Simulation summary

Task: estimate the r²SCAN+rVV10 shifted to the HSE06 gap result for monoclinic Sr2ZnAsP in P21/m.
Answer: n(589 nm) at 5° from c 3.35, real part of the refractive index for E ∥ b at 589 nm 3.96 and refractive index at 589 nm nearly parallel to a* 4.43

Q: What does r²SCAN shifted to the HSE06 gap give for monazite-type yttrium(III) phosphate?
A: The real part of the refractive index for E ∥ b at 589 nm is 1.77, the refractive index along c* at a wavelength of 589 nm is 1.78 and the n (E ∥ a, λ = 589 nm) is 1.81.
Measurements on YPO4 (I41/amd) find a refractive index of 1.72 (at 589 nm, in the basal plane).

Task: estimate the r²SCAN+rVV10 shifted to the HSE06 gap result for orthorhombic FrAuPo in Pmma.
Answer: n (E ∥ a, λ = 589 nm) 3.82, real part of the refractive index for E ∥ b at 589 nm 2.36 and refractive index along the c axis at 589 nm 3.57

Task: estimate the r²SCAN shifted to the HSE06 gap result for rhombohedral Sn3(AsO4)F3 in R3.
Answer: real part of the refractive index at 589 nm with the electric field perpendicular to c 1.91 and refractive index along the c axis at 589 nm 1.93

Task: estimate the r²SCAN shifted to the HSE06 gap result for Rb3Na(CO3)2 in P-3m1.
Answer: real part of the refractive index at 589 nm with the electric field perpendicular to c 1.59 and refractive index along the c axis at 589 nm 1.48

Task: estimate the r²SCAN shifted to the HSE06 gap result for SrRhAsO6 in P312.
Answer: real part of the refractive index at 589 nm with the electric field perpendicular to c 1.56 and refractive index along the c axis at 589 nm 2.38

Q: What does r²SCAN shifted to the HSE06 gap give for rhombohedral RbIF6 in R-3?
A: The real part of the refractive index at 589 nm with the electric field perpendicular to c is 1.69 and the refractive index along the c axis at 589 nm is 1.70.

Q: What does r²SCAN shifted to the HSE06 gap give for monoclinic Cs2ReO2F4 in C2/m?
A: The n(589 nm) at 33° from c is 1.59, the real part of the refractive index for E ∥ b at 589 nm is 1.62 and the index of refraction at 34° to the a-axis for a wavelength of 589 nm is 2.00.

Task: estimate the r²SCAN+rVV10 shifted to the HSE06 gap result for rhombohedral rubidium neodymium sulfide (RbNdS2) in R-3m.
Answer: real part of the refractive index at 589 nm with the electric field perpendicular to c 2.30 and refractive index along the c axis at 589 nm 2.17

Task: estimate the r²SCAN shifted to the HSE06 gap result for Sr2ScInS5 in Cmc21.
Answer: n (E ∥ a, λ = 589 nm) 2.49, real part of the refractive index for E ∥ b at 589 nm 2.45 and refractive index along the c axis at 589 nm 2.48

Q: What does r²SCAN shifted to the HSE06 gap + spin-orbit coupling give for monoclinic TlBiGeS3 in P21/m?
A: The index of refraction at 16° to the a-axis for a wavelength of 589 nm is 3.93, the n(589 nm) at 29° from c is 4.08 and the real part of the refractive index for E ∥ b at 589 nm is 4.39.

Task: estimate the r²SCAN+U shifted to the HSE06 gap result for rhombohedral Pb2CoTeO6 in R-3.
Answer: real part of the refractive index at 589 nm with the electric field perpendicular to c 2.36 and refractive index along the c axis at 589 nm 2.35

Task: estimate the r²SCAN shifted to the HSE06 gap result for monoclinic lithium ruthenium cadmium hydride (Li2RuCdH6) in Cm.
Answer: refractive index at 589 nm for light polarized at 28° to b 1.78, index of refraction at 33° to the a-axis for a wavelength of 589 nm 1.78 and n(589 nm) at 3° from c 2.07

Q: What does r²SCAN shifted to the HSE06 gap give for rhombohedral sodium indium iridium oxide (Na3In3IrO8) in R-3m?
A: The real part of the refractive index at 589 nm with the electric field perpendicular to c is 1.90 and the refractive index along the c axis at 589 nm is 1.67.

Task: estimate the r²SCAN shifted to the HSE06 gap result for orthorhombic Al2(B3O7)(OH) in Pnma.
Answer: n (E ∥ a, λ = 589 nm) 1.45, real part of the refractive index for E ∥ b at 589 nm 1.52 and refractive index along the c axis at 589 nm 1.47

Q: What does r²SCAN shifted to the HSE06 gap give for monoclinic La2Si3O9 in C2/m?
A: The n(589 nm) at 43° from c is 1.84, the real part of the refractive index for E ∥ b at 589 nm is 1.87 and the index of refraction at 22° to the a-axis for a wavelength of 589 nm is 1.90.

Q: What does r²SCAN shifted to the HSE06 gap give for monoclinic Y4N2SeS2 in C2/m?
A: The n(589 nm) at 52° from c is 2.51, the index of refraction at 14° to the a-axis for a wavelength of 589 nm is 2.55 and the real part of the refractive index for E ∥ b at 589 nm is 2.57.

Task: estimate the r²SCAN+rVV10 shifted to the HSE06 gap result for Ba2PdUS6 in C2/m.
Answer: n(589 nm) at 6° from c 3.07, real part of the refractive index for E ∥ b at 589 nm 3.80 and refractive index at 589 nm nearly parallel to a* 3.89

Q: What does r²SCAN+rVV10 shifted to the HSE06 gap give for monoclinic sodium thallium actinium telluride (NaTlAc2Te4) in P2/m?
A: The principal refractive index at 589 nm (axis nearly normal to the ab plane) is 2.88, the real part of the refractive index for E ∥ b at 589 nm is 3.01 and the index of refraction at 3° to the a-axis for a wavelength of 589 nm is 3.01.

Task: estimate the r²SCAN+U shifted to the HSE06 gap result for orthorhombic ZnNiVO(PO4)2 in Pnma.
Answer: n (E ∥ a, λ = 589 nm) 1.86, real part of the refractive index for E ∥ b at 589 nm 1.81 and refractive index along the c axis at 589 nm 1.89

Task: estimate the r²SCAN+rVV10 shifted to the HSE06 gap result for C11H16ClN3O6S2 in P-1.
Answer: n(589 nm) at 37° from c 1.59, index of refraction at 25° to the a-axis for a wavelength of 589 nm 1.78 and n(589 nm, E nearly ⊥ ac) 1.89

Q: What does r²SCAN shifted to the HSE06 gap give for triclinic NaTCM in P-1?
A: The index of refraction at 22° to the a-axis for a wavelength of 589 nm is 1.41, the n(589 nm) at 41° from c is 1.82 and the refractive index at 589 nm for light polarized at 25° to b is 1.86.

Q: What does r²SCAN+rVV10 shifted to the HSE06 gap give for monoclinic C19H18N2O in Cc?
A: The refractive index along c* at a wavelength of 589 nm is 1.76, the real part of the refractive index for E ∥ b at 589 nm is 1.94 and the n (E ∥ a, λ = 589 nm) is 2.18.

Task: estimate the r²SCAN+U shifted to the HSE06 gap result for BaGaWO5 in C2/c.
Answer: refractive index along the c axis at 589 nm 1.21, real part of the refractive index for E ∥ b at 589 nm 2.16 and RI (589 nm, ⊥ bc plane) 2.17